Computed values

As measured, Ga0.6Al0.4N (alloy, wurtzite, P63mc) has a band gap of 4.22 eV (film, 295 K, optical transmission). Calculations on ordered Ga₀.₆Al₀.₄N (space group I-4m2, no. 119) with HSE06 yield a calculated band gap of 3.8 eV.
Calculations on ZrCuAl₅ (space group P4/mmm, no. 123) with r2SCAN yield a calculated band gap of 0.0 eV.